When the (010) surface of Ag2TlAsS4 (I222) (10.2 Å film) is calculated with HSE06 hybrid DFT, the calculated E<sub>g</sub> is 2.2 eV.
We ran HSEsol on a (1 1 0) slab of ZnRh<sub>2</sub>Mo (P4/mmm) (t<sub>film</sub> = 7.9 Å) and found that its calculated E<sub>g</sub> is 0.0 eV.
When the (110) surface of Hf2InB2 (Cmmm) (12.1 Å film) is calculated with r²SCAN+SOC, the calculated E<sub>g</sub> is 0.0 eV.
We ran HSE06+D3 on MoMgF<sub>6</sub> (C2/m) and found that its calculated E<sub>g</sub> is 2.2 eV.
When a (11-20) slab of Ga<sub>3</sub>In<sub>2</sub>AsSb<sub>4</sub> (R3m) (t<sub>film</sub> = 4.4 Å) is calculated with HSE06 hybrid DFT, the calculated E<sub>g</sub> is 1.7 eV.
When a (11-20) slab of ScInO<sub>3</sub> (R3m) (t<sub>film</sub> = 5.1 Å) is calculated with DFT (PBEsol), the calculated E<sub>g</sub> is 1.9 eV.
We ran B3LYP on Li<sub>3</sub>NaN<sub>12</sub> (C2/m) and found that its calculated E<sub>g</sub> is 5.4 eV.
We ran DFT (PBEsol) on a (1 1 0) slab of Ba<sub>2</sub>As (Fm-3m) (t<sub>film</sub> = 13.6 Å) and found that its calculated E<sub>g</sub> is 0.0 eV.
When a (11-20) slab of AlNbZrC (P-6m2) (t<sub>film</sub> = 6.3 Å) is calculated with DFT-LDA, the calculated E<sub>g</sub> is 0.0 eV.
We ran HSE06 hybrid DFT on a (0 1 0) slab of FeGeOS (P2<sub>1</sub>2<sub>1</sub>2<sub>1</sub>) (t<sub>film</sub> = 7.2 Å) (remark: doubtful) and found that its calculated E<sub>g</sub> is 0.6 eV.
When MgZnAgF5 (Cmc21) is calculated with AM05, the calculated E<sub>g</sub> is 1.8 eV.
When a (1 0 0) slab of monoclinic HfO<sub>2</sub> (P2<sub>1</sub>/c) (t<sub>film</sub> = 15.1 Å) is calculated with sX-LDA, the calculated E<sub>g</sub> is 4.9 eV. As measured, bulk HfO2 (monoclinic, P21/c) has a band gap of 5.8 eV.
When Li4Al2Ga2Te5Se3 (P1) is calculated with PBE0, the calculated E<sub>g</sub> is 3.4 eV.
We ran HSE06 hybrid DFT on a (1 1 0) slab of Cu<sub>4</sub>AgCo (P4mm) (t<sub>film</sub> = 5.5 Å) and found that its calculated E<sub>g</sub> is 0.0 eV.
When BiSr<sub>4</sub>Cs<sub>2</sub>SbO<sub>10</sub> (C2/m) is calculated with HSE12, the calculated E<sub>g</sub> is 3.4 eV.
We ran DFT (PBEsol) on a (1 1 0) slab of CaLi<sub>2</sub>Br<sub>4</sub> (C2/m) (t<sub>film</sub> = 4.0 Å) and found that its calculated E<sub>g</sub> is 4.3 eV.
When a (1 0 1) slab of SnAuNi<sub>2</sub> (I4/mmm) (t<sub>film</sub> = 4.4 Å) is calculated with r2SCAN meta-GGA, the calculated E<sub>g</sub> is 0.0 eV.
We ran HSE06 hybrid DFT on Al<sub>2</sub>Ga<sub>3</sub>P<sub>4</sub>Sb (Cm) and found that its calculated E<sub>g</sub> is 1.4 eV.
When a (11-20) slab of HfSi<sub>2</sub> (P6<sub>2</sub>22) (t<sub>film</sub> = 10.6 Å) is calculated with DFT (PBEsol), the calculated E<sub>g</sub> is 0.0 eV. In experiments on bulk HfSi2 (Cmcm), the band gap is 0 eV (metallic, no gap).
When a (0 1 0) slab of In<sub>3</sub>Ni<sub>7</sub> (C2/m) (t<sub>film</sub> = 3.8 Å) is calculated with HSE06 hybrid DFT, the calculated E<sub>g</sub> is 0.0 eV.
We ran DFT-LDA on PtTeSe<sub>4</sub> (P-1) and found that its calculated E<sub>g</sub> is 0.0 eV.
We ran HSE06 hybrid DFT on a (11-20) slab of IrMn<sub>2</sub>N (P-6m2) (t<sub>film</sub> = 11.9 Å) and found that its calculated E<sub>g</sub> is 0.0 eV.
When a (1 1 0) slab of Ti<sub>6</sub>C<sub>3</sub>N<sub>2</sub> (C2/m) (t<sub>film</sub> = 13.0 Å) is calculated with DFT (PBEsol), the calculated E<sub>g</sub> is 0.0 eV.
When SnZnO<sub>3</sub> (R3m) is calculated with HSE06+D3(BJ), the calculated E<sub>g</sub> is 0.2 eV. As measured, SnZnO3 (R-3) has an optical gap of 3.7 eV (at an unstated temperature, by optical absorption).